First-principles data

Bi₃AgSe₆ (No. 2) / vdW-DF3-opt1 / volume per atom: 27.0 Å3/atom
Al₃CuRh₂ (No. 156) / PET-MAD-S 1.6 (machine-learned potential) / volume per atom: 14.0 Å3/atom
stannite SnHgCu₂S₄, +1% uniaxial strain parallel to [110] / PET-OMat-S (machine-learned potential) / volume per atom: 21.9 Å3/atom
In₄SbPBi₂ (No. 82) / HSE06 / volume per atom: 33.9 Å3/atom
MgZnIn4O8 (F-43m), -0.75% uniaxial strain along [111] / PET-OMAD-S (machine-learned potential) / volume per atom: 12.7 Å3/atom
GaNiRuZr (No. 216) / BEEF-vdW / volume per atom: 15.2 Å3/atom
Ga₆Ir₂CeLa (No. 38) / r²SCAN+SOC / volume per atom: 19.5 Å3/atom
YLaP₂ (No. 123) / r2SCAN / volume per atom: 25.5 Å3/atom
pyrochlore lutetium dititanate (No. 227), +0.5% uniaxial strain parallel to [001] / PBEsol / volume per atom: 11.3 Å3/atom
Mo₃Nb₂Ti (No. 65) / r²SCAN+SOC / volume per atom: 16.4 Å3/atom
Mo₂TaN₃ (No. 155) / r²SCAN+rVV10 / volume per atom: 10.3 Å3/atom
Y2Co2RhPb (C2/m) / PET-OMat-S (machine-learned potential) / volume per atom: 18.5 Å3/atom
rhombohedral bismuth iron oxide, +2% equibiaxial strain in (101̄0) / HSE06 / volume per atom: 12.9 Å3/atom; vs expt.: unstrained BiFeO3 (R3c): volume = 12.48 Å³/atom (diffraction)
Cd₃ZnSe₂Te₂ (No. 35) / PBEsol / volume per atom: 29.4 Å3/atom
SrAu2Si2 (I4/mmm) / PET-OMat-S (machine-learned potential) / volume per atom: 20.3 Å3/atom; vs expt.: volume = 19.36 Å³/atom (diffraction)
SnAgLi₂ (No. 225) / SCAN / volume per atom: 16.7 Å3/atom; vs expt.: volume = 17.68 Å³/atom (diffraction)
Zr2Ta3Nb3O12 (P1) / SevenNet-0 (machine-learned potential) / volume per atom: 14.4 Å3/atom
Al3BN3P (P3m1) / HSE06 / volume per atom: 10.9 Å3/atom
SnPbSSe (No. 10), -0.5% uniaxial strain parallel to [100] / r²SCAN+rVV10 / volume per atom: 26.5 Å3/atom
tetrachlorogermane (No. 121) / r²SCAN+D3(BJ) / volume per atom: 29.2 Å3/atom; vs expt.: GeCl4 (P21/c): volume = 29.76 Å³/atom (193 K, diffraction)
Sn₂Ag₂CaBa (No. 44), -1.5% equibiaxial strain in (100) / HSE06 / volume per atom: 27.2 Å3/atom
MoSTe (No. 216) / mBEEF / volume per atom: 22.6 Å3/atom
FeV₂ (No. 164), under 7.5 GPa pressure / LDA / volume per atom: 11.1 Å3/atom
Al₂S₂ClBr (No. 8) / rVV10 / volume per atom: 25.1 Å3/atom
Na3Sr3Zn3Bi2As (Imm2) / r2SCAN / volume per atom: 28.0 Å3/atom
Zr₃Hf₅O₄ (No. 8) / r2SCAN / volume per atom: 15.5 Å3/atom
CaV2O6 (C2/m) / MACE-MPA-0 (machine-learned potential) (remark: doubtful: it relaxed to a cell whose proportions differ from the given one's by over 8%) / volume per atom: 16.2 Å3/atom
ZnCdMg₂O₄ (No. 115), -1% uniaxial strain parallel to [001] / r2SCAN / volume per atom: 12.8 Å3/atom
Be₂GeSiP₄ (No. 82) / PET-OMat-S (machine-learned potential) / volume per atom: 17.3 Å3/atom
Au₃Rb₂CsBr₆ (No. 12) / r2SCAN / volume per atom: 52.2 Å3/atom
CuAl2Se3I (Cm), at 2 GPa / SevenNet-0 (machine-learned potential) / volume per atom: 24.7 Å3/atom
L12 AgPt₃, +2.4% equibiaxial strain in (001) / SevenNet-l3i5 (machine-learned potential) / volume per atom: 16.3 Å3/atom; vs expt.: unstrained AgPt3 (Pm-3m): volume = 14.83 Å³/atom (diffraction)